Y4Al2O9 (P21/c) by HSE06 hybrid DFT -> theoretical smallest direct band-gap energy Eg,dir 6.12 eV
CaZnOS (P63mc) by HSE06 hybrid DFT -> theoretical smallest direct band-gap energy Eg,dir 3.96 eV, density ρ 3.65 g/cm³, energy relative to the most stable decomposition products 3 meV per atom [observed: optical gap = 4.5 eV (the peak of the host exciton's band, not its onset, at 10 K, by luminescence excitation spectroscopy, on a powder), density = 3.66 g/cm³ (hexagonal, calculated from lattice parameters)]
Ba3GeCl2 (C2/m) by r2SCANh -> theoretical smallest direct band-gap energy Eg,dir 0.77 eV, density ρ 4.14 g/cm³, energy relative to the most stable decomposition products 21 meV per atom
AgZn2BO4 (I-42m) by HSE06 hybrid DFT -> theoretical smallest direct band-gap energy Eg,dir 3.11 eV